ScAgO3 (space group Pm-3m)
functional: DFT (PBEsol)
incompressibility: 165 GPa

AlWMo (space group I4mm)
functional: DFT (PBEsol)
incompressibility: 215 GPa

ordered NiGe0.25Si0.75 (space group Pm)
functional: DFT (PBEsol)
incompressibility: 176 GPa

MgHg5S3Se3 (space group P3m1)
functional: SevenNet-0 (machine-learned potential)
incompressibility: 45 GPa

ordered W0.5Mo0.5Se2 (space group P-3m1)
functional: GFN1-xTB (tight binding)
incompressibility: 50 GPa

Sc3GaAs4 (space group P3m1), cell parameters taken from In3GaAs4
functional: MACE-MPA-0 (machine-learned potential)
incompressibility: 55 GPa

alpha-CsPbI3 (space group Pm-3m)
functional: DFT (PBE)
incompressibility: 15 GPa
experiment: CsPbI3 (orthorhombic Pnma): bulk modulus = 27.7 GPa (298 K, synchrotron XRD)

Cd3S2Se (space group C2)
functional: PBE+D3(BJ)
remark: doubtful
incompressibility: 12 GPa

TiSiC2 (space group P3m1)
functional: DFT (PBEsol)
incompressibility: 179 GPa

Mo2Nb3C2N3 (space group Amm2)
functional: SevenNet-0 (machine-learned potential)
incompressibility: 281 GPa

CsY2CAs (space group P4mm)
functional: PET-OMat-S (machine-learned potential)
incompressibility: 26 GPa

Y2Sc5InN8 (space group P4/mmm)
functional: DFT (PBEsol)
incompressibility: 194 GPa

inverse perovskite Ba3PbO
functional: PBE+D3(BJ)
incompressibility: 37 GPa

zinc-blende GaN (space group F-43m), at 10 GPa
functional: PET-OMat-S (machine-learned potential)
incompressibility: 210 GPa
experiment: GaN (hexagonal, P63mc) at ambient pressure: bulk modulus = 188 GPa

ScAl3O6 (space group Cm)
functional: SevenNet-l3i5 (machine-learned potential)
incompressibility: 166 GPa

Ga6P4SbAs (space group Cm)
functional: DFT (PBEsol)
incompressibility: 75 GPa

Cd3MgS2Se2 (space group Cmm2)
functional: r2SCAN meta-GGA
incompressibility: 55 GPa

KLaIrO4 (space group I4mm)
functional: SevenNet-l3i5 (machine-learned potential)
incompressibility: 122 GPa

GaAl2As2Sb (space group P3m1)
functional: PET-OMAD-S (machine-learned potential)
incompressibility: 59 GPa

rhombohedral NaNbO3 (space group R3c)
functional: MACE-MPA-0 (machine-learned potential)
incompressibility: 97 GPa
experiment: NaNbO3 (Pbcm): bulk modulus = 157.5 GPa (298 K)

PtAu (space group R-3m)
functional: PET-MAD-S 1.6 (machine-learned potential)
incompressibility: 183 GPa

NbHfO4 (space group Cmmm)
functional: PET-OMat-S (machine-learned potential)
incompressibility: 208 GPa

zinc-blende AlN
functional: rev-vdW-DF2
incompressibility: 198 GPa
experiment: AlN (P63mc): bulk modulus = 200 GPa (polycrystal, ultrasonic)

HfRu2MoO8 (space group P2/m)
functional: SevenNet-l3i5 (machine-learned potential)
incompressibility: 197 GPa

TaMo2N3 (space group P-6m2)
functional: PET-OMat-S (machine-learned potential)
incompressibility: 337 GPa

MgCuZnO3 (space group P3m1)
functional: DFT (PBEsol)
incompressibility: 137 GPa

β-Co
functional: r2SCAN meta-GGA
incompressibility: 213 GPa
experiment: bulk modulus = 187 GPa (fcc)

Fe (space group Fm-3m)
functional: DFT (PBEsol)
remark: doubtful
incompressibility: 323 GPa
experiment: Fe (Im-3m): bulk modulus = 172 GPa (polycrystal, 298 K)

Sr2PbMnO6 (space group P-3m1)
functional: DFT (PBEsol)
remark: not the ground state
incompressibility: 63 GPa

Au2In2SSe3 (space group C2)
functional: MACE-MPA-0 (machine-learned potential)
remark: doubtful: it relaxed to a cell whose proportions differ from the given one's by over 8%
incompressibility: 19 GPa

Mn2PtNi5 (space group Cmmm)
functional: MACE-MPA-0 (machine-learned potential)
incompressibility: 192 GPa

diamond-cubic Ge (space group Fd-3m)
functional: DFT (PBE)
incompressibility: 60 GPa
experiment: bulk modulus = 75 GPa (4-coordinated)